A (100)-oriented film of Ca-Pd-Sn compound CaPd2Sn (about 8 Å thick (on the ordered crystal's own axes), with Al for the outermost Sn) was studied in DFT (r2SCAN), where its DOS within ~0.2 eV of EF equals 0.452 states/eV per atom.

Within r2SCAN+SOC, Sr2NbN3 [C2/c] (remark: doubtful: it includes the strain energy of another functional's geometry) is found to have a ΔEf of -1.29 eV per atom.

Cu_Al in L21 AlCo2Fe (1 in 8) was studied in HISS, where its DOS within ~0.4 eV of EF equals 0.240 states/eV per atom, its spin polarization near the Fermi level equals -1.52 %, its net spin magnetization integrated over the cell equals 44.41 μ_B and its largest atomic spin magnetic moment equals 3.243 μ_B.

the Ta-V-Fe-Ir compound Ta2V4FeIr [Pm, monoclinic] was studied in hybrid DFT (HSE06), where its DOS within ~0.4 eV of EF equals 0.455 states/eV per atom and its formation energy referenced to the Pm-3 phases of V6FeIr and Ta6FeIr equals 47.47 meV per atom.

Within optB88-vdW, Ba18K18Sb17Te [R3m, rhombohedral] is found to have a theoretical largest Eg near the Fermi energy of 0.582 eV and a theoretical energy gap between occupied and unoccupied states of 0.000 eV.

Mg substituting for Ti in TiPt7 [C2/m] (1 in 4) was studied in PET-OMat-S (machine-learned potential), where its substitution energy equals 1.11 eV.

The (100) surface of Ta-Mo compound Ta3Mo [C2/m, monoclinic] (4.6 Å film) was studied in N12 (remark: doubtful), where its DOS within ~0.2 eV of EF equals 1.442 states/eV per atom.

Within HISS, Ag2WSe4 [I-42m] is found to have an effective mass of electrons of 0.58 m_0.

Au8ZnAl2 [P-1] was studied in DFT (r2SCAN), where its cell parameter a equals 4.822 Å, its cell parameter along the b axis equals 6.000 Å, its c-axis length equals 7.426 Å, its density equals 14.95 g/cm3, its average nearest-neighbour interatomic distance equals 2.627 Å and its min. internuclear distance equals 2.550 Å.

Within DFT (r2SCAN), Ru_Al^{0} (next to 6 Al, 4 Cu and 4 Ru) in Ru-Co-Cu-Al compound Ru2Co2CuAl5 [P4/mmm, tetragonal] (40-atom cell, from the pure elements) is found to have an E_f of 2.09 eV.

magnesium tin phosphide (MgSnP) [P4/nmm, tetragonal] was studied in hybrid DFT (HSE06), where its DOS within ~0.2 eV of EF equals 0.203 states/eV per atom.

Within BLYP, Ga substituting for Zn in Ca2MgZnBi4 [C2] (1 in 4) (remark: doubtful: it includes the strain energy of another functional's geometry) is found to have a substitution energy of 0.46 eV.

YRuZn2 [I4/mmm] was studied in DFT (r2SCAN), where its cell parameter a equals 4.043 Å and its c-axis length equals 8.189 Å.

Within hybrid DFT (HSE06), Vac_Si^{0} (site 7 of 7) in ordered Ge1.5Si3.5C [P3m1, trigonal] (48-atom cell) is found to have a DOS within ~0.4 eV of EF of 0.121 states/eV per atom.

The (010) surface of GeNiP3 [Cc, monoclinic] (15.8 Å film) was studied in DFT (r2SCAN), where its workfunction equals 4.56 eV.

Within WC, the (100) surface of Ta-Rh-Ni-Zn compound TaRhNiZn [I-4m2, tetragonal] (3.9 Å film) is found to have a surface energy per unit area of 2.63 J m-2.

lanthanum iron aluminum oxide (La2FeAlO6) [I4/m, tetragonal] was studied in DFT (PBEsol) (remark: not the ground state; without LO-TO splitting), where its highest phonon wavenumber at q = 0 (without LO–TO splitting) equals 717 cm^-1.

the Ti-Cu-Ag compound Ti4CuAg5 [Amm2, orthorhombic] was studied in r2SCAN+D3(BJ)-ATM (remark: doubtful: it includes the strain energy of another functional's geometry), where its formation energy referenced to the I4/mmm phases of Ti2Cu3 and Ti2Ag3 equals 38.41 meV per atom.

Within DFT (PBEsol), the (100) surface of lithium iron oxide (LiFeO3) [Pnna, orthorhombic] (9.5 Å film) (remark: not the ground state) is found to have a DOS within ~0.2 eV of EF of 0.241 states/eV per atom, a spin polarization near the Fermi level of -92.83 % and a largest atomic spin magnetic moment of 1.937 μ_B.

The (110) surface of Hf5Fe4Zn [P4/mmm] (8.8 Å film) was studied in vdW-DF3-opt1, where its DOS within ~0.2 eV of EF equals 0.925 states/eV per atom.

AlCuSeTe [Cc, monoclinic] was studied in DFT-LDA, where its effective mass of electrons equals 0.10 m_0.

Within hybrid DFT (HSE06), the (100) surface of Zr3Al2 [P42/mnm] (11.4 Å film) (remark: doubtful: it includes the strain energy of another functional's geometry) is found to have a surface energy per unit area of 2.04 J m-2.

The (100) surface of Mn-Pt-Cu compound MnPt2Cu6 [C2/m, monoclinic] (10.5 Å film) was studied in r2SCAN+rVV10 (remark: not the ground state), where its magnetic moment per atom equals 0.49 μB/atom.

Sc3Au2Cu [P4/mmm] was studied in HSE12s, where its theoretical bandgap equals 0.00 eV.

Within DFT (r2SCAN), CdGeK2Se4 [I-42m, tetragonal] is found to have a hole effective mass (harmonic mean over directions) of 0.946 m_0.

Zn substituting for Li in LiCl [F-43m] (1 in 27) was studied in AM05, where its theoretical largest Eg near the Fermi energy equals 3.781 eV and its theoretical energy gap between occupied and unoccupied states equals 0.382 eV. When undoped LiCl (Fm-3m) is measured, the band gap is 9.4 eV.

Within HSEsol, a (100)-oriented film of Nb-Ni compound NbNi8 (about 11 Å thick ({110} on the underlying cubic axes), with Cu for the outermost Ni) is found to have a magnetic moment per atom of 0.27 μB/atom.

The (110) surface of PbS2SeSn2 [Cmc21, orthorhombic] (17.0 Å film) was studied in MS0 (remark: doubtful: it includes the strain energy of another functional's geometry), where its surface energy per unit area equals 0.05 J m-2.

The (100) surface of titanium tantalum nitride (Ti4TaN4) [I4/m, tetragonal] (10.0 Å film) was studied in hybrid DFT (HSE06), where its workfunction equals 2.84 eV.

Within hybrid DFT (HSE06), Vac_K^{0} in potassium gold sulfide (KAuS3) [C2/c, monoclinic] (30-atom cell) is found to have a theoretical largest Eg near the Fermi energy of 2.311 eV and a theoretical energy gap between occupied and unoccupied states of 0.000 eV.

The (11-20) surface of YCo2Zn [R3m] (8.0 Å film) was studied in DFT (r2SCAN), where its DOS within ~0.2 eV of EF equals 0.655 states/eV per atom, its spin polarization near the Fermi level equals -19.25 % and its largest atomic spin magnetic moment equals 1.693 μ_B.

Within DFT (PBEsol), the (101) surface of O5S2Sm2Ti2 [I4/mmm, tetragonal] (3.7 Å film) is found to have a DOS within ~0.2 eV of EF of 1.322 states/eV per atom, a spin polarization near the Fermi level of 100 % and a largest atomic spin magnetic moment of 5.075 μ_B.